First-principles data

Crystal & Symmetry & Case & Method & Remark & Result & lab value \\
\hline
Sc$_{5}$InYN$_{7}$ & Cm, #8 & - & DFT (PBE) & - & electron band mass 0.32 m0 & - \\
KTaO3 & Pm-3m & Nb substituting for Ta, 1 in 8 & DFT (PBEsol) & - & lattice parameter along the a axis 3.990 Å; average nearest-neighbor distance at the 6-coordinate dopant site 1.993 Å; lattice volume change on a per-atom basis -0.031 % & - \\
NaAs & P2$_{1}$2$_{1}$2$_{1}$, #19 & (100) facet, 14.8 Å thick & DFT (PBEsol) & - & specific surface energy 0.5 J m-2 & - \\
niobium-tin & - & (111)-oriented film, ca. 7 Å thick, outermost tin exchanged for gold & DFT (PBE) & doubtful & D(E) averaged from about 0.2 eV below to about 0.2 eV above E$_{F}$ 1.266 states/eV per atom & - \\
cotunnite-type calcium hydride & - & (010) facet, 8.9 Å thick & DFT (PBEsol) & doubtful: it includes the strain energy of another functional's geometry & specific surface energy 0.7 J m-2 & - \\
tistarite (titanium(III) oxide) & - & (0001) facet, 7.0 Å thick & DFT (PBE) & - & vacuum work function 2.5 eV & Ti2O3 (R-3c): work function 3.9 eV (single crystal, (10-12) face, UHV cleaved) \\
WNbS$_{2}$Se$_{2}$ & P3m1, #156 & point defect S$_{W}$ (q = 0), 24-atom simulation cell, with respect to the elemental phases & DFT (PBEsol) & doubtful: it includes the strain energy of another functional's geometry & energy of formation 5.3 eV & - \\
C11b NbSi2 & I4/mmm & (001) surface, 16.3 Å film & DFT (LDA) & - & vacuum work function 4.4 eV & NbSi2 (P6222): work function 4.34 eV \\
InGa2Sb3 & Cm & - & DFT (PBE) & doubtful: it relaxed to a cell whose proportions differ from the given one's by over 8% & Debye temperature Θ$_{D}$ from the average sound velocity 222.6 K & - \\
GST124 & R3m, #160 & - & vdW-DF-cx & - & calculated band gap E$_{g}$ 0.2 eV & - \\
ordered GeZr$_{0.5}$Ti$_{0.5}$O$_{4}$ & P2, #3 & - & DFT (PBE) & - & maximum phonon frequency at Γ (simulation cell) 795.7 cm-1 & - \\
MgO & Fm-3m & (001) surface, 8.5 Å film & DFT (PBE) & - & conduction band minimum below the vacuum level 1.7 eV & MgO (Fm-3m): electron affinity 1.2 eV \\
ordered Ga$_{0.25}$Al$_{0.75}$Sb$_{0.75}$As$_{0.25}$ & Pm, #6 & - & DFT (r2SCAN) & - & longitudinal sound velocity v$_{l}$ (polycrystalline) 4.881 km s⁻¹; polycrystalline shear wave velocity 2.798 km s⁻¹; Debye temperature Θ$_{D}$ from the average sound velocity 306.1 K & - \\
MnAu2Al & Fm-3m & - & LDA (VWN) & - & D(E) averaged from about 0.2 eV below to about 0.2 eV above E$_{F}$ 0.414 states/eV per atom; mean Fermi speed 7.713 10⁵ m/s; spin polarization near E$_{F}$ -25.61 %; highest spin magnetic moment among all atomic sites 3.709 Bohr magnetons & - \\
ordered Sn$_{0.5}$Si$_{0.5}$O$_{2}$ & Cmmm, #65 & (010) facet, 13.0 Å thick & HSE06@PBE & - & conduction band minimum below the vacuum level 5.5 eV & - \\
CoRh & Pmmn, #59 & (100) facet, 9.1 Å thick & DFT (LDA) & - & specific surface energy 3.1 J m-2 & - \\
BiSeI & Pnma & (010) surface, 6.3 Å film & hybrid DFT (HSE06) & - & calculated band gap E$_{g}$ 1.8 eV & bulk BiSeI (Pnma): band gap 1.29 eV (powder, diffuse reflectance) \\
ZrWS4 & Pc & - & PBE+SOC & - & D(E) averaged from about 0.4 eV below to about 0.4 eV above E$_{F}$ 0.431 states/eV per atom & - \\
GeSi$_{2}$N$_{4}$ & Imma, #74 & point defect V$_{Ge}$ (q = 0), 56-atom simulation cell, with respect to the elemental phases & r2SCAN+D3(BJ) & - & energy of formation 7.0 eV & - \\
chalcopyrite In$_{0.5}$Ga$_{0.5}$P & I$\bar{4}$2d, #122 & - & DFT (PBEsol) & - & lattice parameter along the a axis 5.667 Å; lattice parameter c 11.24 Å; density ρ 4.535 g cm⁻³; average nearest-neighbor distance 2.407 Å; shortest interatomic distance 2.363 Å & - \\
ZrVP & Pnma & - & DFT (r2SCAN) & - & D(E) averaged from about 0.4 eV below to about 0.4 eV above E$_{F}$ 0.449 states/eV per atom & - \\
Si3Ge & C2 & - & DFT (r2SCAN) & - & density ρ 3.443 g cm⁻³; average nearest-neighbor distance 2.392 Å; lattice parameter along the a axis 8.139 Å; unit-cell edge length b 8.111 Å; lattice parameter c 6.878 Å; β (conventional cell) 90.30 deg & - \\
tantalum pentoxide & C2/m, #12 & point defect V$_{Ta}$ (q = 0), supercell size: 28 atoms & DFT (PBEsol) & - & net spin magnetization integrated over the cell 5 Bohr magnetons; highest spin magnetic moment among all atomic sites 1.380 Bohr magnetons & - \\
ordered Sc$_{0.5}$In$_{0.5}$N & P4/mmm, #123 & (110) facet, 9.0 Å thick & DFT (LDA) & - & specific surface energy 1.2 J m-2 & - \\
Zr2Ti3N5 & R-3m & - & DFT (PBEsol) & - & lattice parameter along the a axis 3.082 Å; lattice parameter c 37.63 Å & - \\
indium oxide & R3m, #160 & point defect Ce$_{In}$ (5-fold site), 1 out of 14 & DFT (PBEsol) & - & substitution energy -4.0 eV & - \\
PdNiSi2 & P21/m & neutral Ni-on-Si antisite (6-fold site), 32-atom cell, from the pure elements & PET-OMat-S (machine-learned potential) & - & energy of formation 1.3 eV & - \\
TaP$_{4}$ & P4/mmm, #123 & (101) facet, 10.8 Å thick & DFT (PBE) & doubtful: it includes the strain energy of another functional's geometry & specific surface energy 0.8 J m-2 & - \\
monoclinic zirconia & - & (100) facet, 5.1 Å thick & DFT (PBEsol) & - & conduction band minimum below the vacuum level 4.0 eV & ZrO2 (phase not stated): electron affinity 2.5 eV \\
MoHfN$_{2}$ & P$\bar{6}$m2, #187 & point defect Cr$_{Mo}$, 1 out of 9 & DFT (PBEsol) & - & lattice parameter along the a axis 2.980 Å; lattice parameter c 5.487 Å; average nearest-neighbor distance at the 6-coordinate dopant site 2.208 Å; lattice volume change on a per-atom basis -0.179 % & - \\
MgCuSn & F-43m & (110) surface, 8.8 Å film & DFT (LDA) & doubtful & D(E) averaged from about 0.2 eV below to about 0.2 eV above E$_{F}$ 0.560 states/eV per atom & - \\
orthorhombic RhIr$_{3}$O$_{8}$ & Cmmm, no. 65 & substitutional bismuth impurity at the iridium site (site 2 of 2), substitution level 1/6 & DFT (PBEsol) & - & D(E) averaged from about 0.4 eV below to about 0.4 eV above E$_{F}$ 0.501 states/eV per atom & - \\